DFT results

| Crystal | Symmetry | System | Method | Remark | Cell volume per atom [Å^3/atom] | experiment |
|---|---|---|---|---|---|---|
| Mo2NbSiC4 | P3m1, No. 156 | - | LAK | - | 13 | - |
| Cs2Hg3Zr2S8 | P-1 | - | MACE-MPA-0+D3(BJ) (machine-learned potential) | - | 29 | - |
| Ga2Cd2O5 | R3m, No. 160 | - | PBEsol | - | 13 | - |
| Ti6O | Cmmm | - | revTPSS | - | 15 | Ti6O (P-31m): volume = 15.43 Å³/atom (diffraction) |
| AgCuAlIn3 | I212121 | - | r2SCAN | - | 21 | - |
| SnGa6ZnN8 | P-42m, No. 111 | - | PBEsol | - | 12 | - |
| half-Heusler MgLiN | - | - | PET-OMAD-S (machine-learned potential) | - | 10 | - |
| Ag2CaSiSe4 | I222, No. 23 | - | PBEsol | - | 23 | - |
| ScGdO2 | R-3m, No. 166 | at 8 GPa | MACE-MPA-0 (machine-learned potential) | - | 17 | - |
| In2La3 | Immm, No. 71 | - | mBEEF | - | 32 | - |
| PbCsSb | P6_3mc, No. 186 | - | r2SCAN | - | 44 | - |
| Ge2Sb2O | Cmc21 | - | vdW-DF3-opt2 | doubtful: it relaxed to a cell whose proportions differ from the given one's by over 8% | 24 | - |
| Ti6Si2P | P-62m, No. 189 | - | PET-OMat-S (machine-learned potential) | - | 15 | - |
| Al3InN3As | Pm, No. 6 | at 16 GPa | HSE06 | - | 13 | - |
| Co2NiSiGe | P-6m2, No. 187 | at 6 GPa | revTPSS | - | 12 | - |
| CsSiSe3 | P-1, No. 2 | - | HISS+SOC | - | 34 | - |
| Mo3V3Sb2 | R32, No. 155 | - | PET-OMat-S (machine-learned potential) | - | 16 | - |
| Ag2SrBaP2 | P-3m1, No. 164 | - | PET-OMAD-S (machine-learned potential) | - | 24 | - |
| CrAs2 | C2/m | +4.5% uniaxial strain along [001] | rev-vdW-DF2 | - | 16 | - |
| GaIrTiMg | F-43m, No. 216 | - | r2SCAN | - | 15 | - |
| HgSe | Pnma, No. 62 | - | rVV10 | - | 29 | HgSe (F-43m): volume = 27.98 Å³/atom (diffraction) |
| NiCuY2 | P4/mmm, No. 123 | - | r²SCAN+rVV10 | - | 20 | - |
| VCsTe2 | C2/c, No. 15 | - | HSE12s | - | 44 | - |
| SnCdSTe | Pmm2, No. 25 | - | TPSS | - | 28 | - |
| Pd3NaB | P6/mmm, No. 191 | - | PBEsol | - | 14 | - |
| CuPd2Hf | I4/mmm, No. 139 | - | HSE06 | - | 15 | - |
| Sn4S5 | I4/m, No. 87 | - | PBEsol+D3(BJ) | - | 23 | - |
| Ge3Sn11 | R3m, No. 160 | - | r2SCAN | - | 33 | - |
| Ru2TiP2 | I4/mmm, No. 139 | - | PET-MAD-S 1.6 (machine-learned potential) | - | 14 | - |
| Al3AgY3Si2 | P-62m, No. 189 | - | r2SCAN | - | 20 | - |
| NiNb4 | Fmmm, No. 69 | at 4 GPa | r2SCAN | - | 16 | - |
| Al3PAs2 | P6_3mc, No. 186 | - | LDA | - | 22 | - |